At the PBEsol+D3(BJ) level, INaSiSr2 (space group P4mm, no. 99) (+2% strain applied along the [001] axis) shows an energy relative to the unstrained cell of 1.414 meV/atom and a uniaxial stress, positive in tension of 0.580 GPa. According to PW91, cubic LAO (space group Pm-3m, no. 221) (-1.6% strain applied along the [111] axis) has a volume of 11.0 Å³/atom. In the lab, unstrained LaAlO3 (Pm-3m) shows a volume of 11.11 Å³/atom (diffraction).